Computed values

crystal	space group	case	theory	remark	result	measured
MgPdO3	R-3	-	r2SCAN+rVV10	-	ΔHf -1.55 eV per atom	-
ilmenite CdO3Ti	R-3	-	DFT-r2SCAN	-	ΔHf -2.55 eV per atom	formation enthalpy = -1186.6 kJ/mol (hexagonal, 298 K)
Mn2Fe6GeAs7	Pm	-	DFT-r2SCAN	-	site magnetic moment (max.) 3.31 Bohr magnetons; net magnetization 0.15 T; absolute DOS spin polarization at EF 65 %; energy change from FM to the most stable non-FM ordering -57 meV per magnetic atom	-
Cd2SeS	P213	-	r2SCAN+rVV10	-	modulus of rigidity 19 GPa; Young's modulus 50 GPa	-
Ga2PdRu	Pmma	-	DFT-r2SCAN	-	net spin moment 0.00 μB/atom	-
Al5Co8Ga2Y9	Pm	-	DFT-r2SCAN	-	volume 18.9 Å³/atom	-
La2MgO2	I4/mmm	-	DFT-r2SCAN	-	site magnetic moment (max.) 0.28 Bohr magnetons; net magnetization 0.00 T; absolute DOS spin polarization at EF 0.00 %; energy change from FM to the most stable non-FM ordering -10 meV per magnetic atom	-
AuC3Nb4	P63/mmc	interstitial helium (He_i)	DFT-r2SCAN	-	binding energy of a single interstitial He atom -2.42 eV; volume change on inserting one He atom 8.3 Å^3; change in total cell magnetisation on addition of one helium atom 0.00 Bohr magnetons	-
GeLi2S4Sr	I-42m	-	DFT-HSE06	-	ΔHf -1.37 eV per atom	-
IrNiSi2	Pmn21	(011) surface, no spin	r2SCAN+rVV10	-	surface formation energy 2.50 J m⁻²	-
TaNiPd4Au4	Cmmm	(010) surface, no spin	DFT-r2SCAN	-	surface formation energy 0.86 J m⁻²	-
FeLaNb15O48Sr7	P1	-	DFT-r2SCAN	-	computed band-gap energy 1.10 eV	-
TiNi	Pnma	-	DFT-r2SCAN	-	volume 13.4 Å³/atom	TiNi (P21/m): volume = 13.69 Å³/atom (diffraction)
Al8LaSr3	Pmma	-	BEEF-vdW	-	crystal density 3.45 g cm⁻³; energy above the lowest-energy combination of other phases 21 meV per atom; electronic density of states at the Fermi level N(EF) 0.53 per eV per atom	-
Na6O8Ti	P21/m	-	DFT-r2SCAN	-	volume 13.8 Å³/atom	-
GaO4Sb	P21212	-	G0W0 with spin-orbit coupling	-	computed band-gap energy 3.97 eV	-
Al17Ir19Si25	Cm	neutral iridium vacancy (V_Ir)	DFT-r2SCAN	-	change in total supercell magnetisation on introducing a vacancy 0.00 Bohr magnetons	-
Pt4Rh	I4/m	-	DFT-r2SCAN	-	modulus of rigidity 87 GPa; Young's modulus 234 GPa	-
Li14N13Zn12	R3	-	DFT-r2SCAN	-	B0 123 GPa	-
Cl2NTi2 MXene	-	-	DFT-r2SCAN	-	volume 15.8 Å³/atom	-
As2MnTh	P-3m1	-	DFT-r2SCAN	-	net spin moment 0.00 μB/atom	-
TiTa2W3Re4	R-3m	(10-17) surface	DFT-r2SCAN	-	surface formation energy 3.59 J m⁻²	-
BaPtAl	P213	-	DFT-r2SCAN	-	ΔHf -0.92 eV per atom	-
BLiO5Te	P21/c	-	DD-r2SCANH with spin-orbit coupling	-	computed band-gap energy 5.73 eV	-
Li2TlCa4InO8	I4mm	-	r2SCAN+rVV10	-	net spin moment 0.00 μB/atom	-
Li2N2Ti	P-3m1	neutral nitrogen vacancy (V_N)	r2SCAN with the RPA's correction	-	RPA-corrected E_f(V_N) 2.98 eV	-
CLiSc	F-43m	(331) surface	DFT-r2SCAN	may be polar	surface formation energy 1.54 J m⁻²	-
Cr4LiN5	R-3m	(10-14) surface	DFT-r2SCAN	-	surface formation energy 1.66 J m⁻²	-
AlBe3N3	R3m	-	DFT-r2SCAN	-	ΔHf -1.24 eV per atom	-
Sr2Sb2O7	Fd-3m	-	r2SCAN+rVV10	-	volume 13.4 Å³/atom	-
HoPd2Sn	Fm-3m	(331) surface	DFT-r2SCAN	-	electron work function 4.02 eV	-
MgN5Ti4	Immm	(010) surface	DFT-r2SCAN	-	surface formation energy 1.43 J m⁻²	-